{"compound": "hexagonal EuCuBi", "space_group": "P63/mmc", "method": "DFT-PBEsol", "total magnetic moment per atom [Bohr magnetons per atom]": 2.33, "lab value": "saturation moment per atom 2.43 μB (hexagonal ZrBeSi-type, single crystal, in a saturating field, along c, 2 K, isothermal magnetisation up to 16 T)"}
{"compound": "monoclinic FrAg2CuSe2", "space_group": "C2/m", "method": "GAM", "remark": "without LO-TO splitting", "maximum zone-center phonon frequency (no LO-TO splitting) [cm^-1]": 270}